cubic YOH (space group No. 216); r²SCAN; heat of formation -2.51 eV atom⁻¹
Sn3SeS5 (space group No. 156), +1.5% biaxial strain in the (0001) plane; GLLB-SC; calculated smallest valence-to-conduction band gap at the same k-point 2.216 eV
TiTe4 (space group No. 124); PET-OMAD-S (machine-learned potential) (remark: without LO-TO splitting); highest optical phonon frequency at Γ 272 cm-1
LiCsS (space group No. 166); HSE06; average electron effective mass 0.53 mₑ
Zn2YSbO6 (space group No. 146); SG4; direction-averaged optical dielectric constant 4.406; zero-frequency electronic refractive index (directional average) 2.099; linear birefringence (e-ray index minus o-ray index) -0.033
BaHfSe3 (space group R-3c); PBEsol (remark: doubtful); direction-averaged optical dielectric constant 11.88; zero-frequency electronic refractive index (directional average) 3.447
Ag2MgGeSe4 (space group No. 82), -0.8% uniaxial strain along [100]; PET-MAD-S 1.6 (machine-learned potential); lowest q = 0 optical phonon frequency ν_opt (minus sign if imaginary) 21.82 cm-1
h-BN (space group P63/mmc); B3PW91; calculated band gap 5.85 eV [experiment: band gap 5.97 eV (hexagonal, single crystal)]
Ni2CoSc3 (space group No. 123); PET-OMat-S (machine-learned potential); cell volume per atom 15.7 A^3/atom
Pd6ZrHf2Mg3 (space group No. 71); r²SCAN; cell volume per atom 17.1 A^3/atom
In2TeS (space group No. 160); r²SCAN; mass density 6.010 g/cm³; average nearest-neighbor distance 2.892 Å; unit cell dimension a 4.111 Å; c lattice constant 22.05 Å; In-site bond length averaged over the 3 nearest neighbours 2.912 Å
Al3Ga2InP6 (space group No. 115); PBEsol (remark: doubtful); average electron effective mass 0.37 mₑ
Hg3PbS4 (space group P-43m); r²SCAN; heat of formation -0.26 eV atom⁻¹
Mo3WTi4C4 (space group No. 160); r²SCAN; cell volume per atom 12.6 A^3/atom
In2Mg2Sr (space group No. 139); PBEsol (remark: without LO-TO splitting); highest optical phonon frequency at Γ 294 cm-1
MoCuAl2 (space group P4/mmm); MS2; heat of formation -0.24 eV atom⁻¹
CaLiP (space group No. 187); r²SCAN; heat of formation -1.04 eV atom⁻¹
Pd2InCu3 (space group P4/mmm); PET-OMat-S (machine-learned potential); lowest q = 0 optical phonon frequency ν_opt (minus sign if imaginary) 86.43 cm-1
CuPt (space group No. 99); BLYP; heat of formation -0.11 eV atom⁻¹
BeTe (space group F-43m), +6.75% shear strain between [110] and [001]; PBEsol+D3(BJ); strain energy 16.14 meV/atom; shearing stress (τ) 3.596 GPa
AlNbHf2 (space group No. 123), on the lattice of Hf2ZrAl; SCAN; calculated band gap 0.00 eV
Zr2PdSi2 (space group C2/m); r2SCAN+SOC; N(E) within ~0.4 eV of EF 0.561 states/eV per atom
Al5PSb4 (space group No. 82); B3PW91; calculated smallest valence-to-conduction band gap at the same k-point 2.594 eV
NbSc4Te4 (space group No. 12); PET-MAD-S 1.6 (machine-learned potential); lowest q = 0 optical phonon frequency ν_opt (minus sign if imaginary) 57.56 cm-1
AlGaNAs (space group No. 160), on the lattice of GaAlNP; r2SCAN+SOC; calculated band gap 0.00 eV
Li2AuHf (space group No. 216); r²SCAN; lowest q = 0 optical phonon frequency ν_opt (minus sign if imaginary) 120.3 cm-1
AuAgIr2Lu4C2 (space group No. 139), +2.25% shear strain between [100] and [001]; HISS; calculated band gap 0.00 eV
CdCaPH (space group No. 166); PBEsol; hole effective mass mh* harmonically averaged over directions 0.297 mₑ; VRH shear modulus G 38.79 GPa; Young's modulus (Voigt–Reuss–Hill average) 94.62 GPa; elastic stiffness constant C11 120.2 GPa; elastic stiffness constant C12 40.29 GPa
xenotime-type LuPO4, at 16 GPa; r²SCAN; cell volume per atom 10.6 A^3/atom [experiment: LuPO4 (I41/amd) at ambient pressure: volume 11.44 Å³/atom (298 K, diffraction)]
AgCaP (space group No. 194); PBEsol; cell volume per atom 20.2 A^3/atom [experiment: AgCaP (P-62m): volume 19.93 Å³/atom (diffraction)]
AlGaTeS (space group No. 156); rev-vdW-DF2 (remark: without LO-TO splitting); highest optical phonon frequency at Γ 387 cm-1
MgCO3 (space group No. 150), +2% uniaxial strain along [0001]; HSE06; calculated band gap 6.86 eV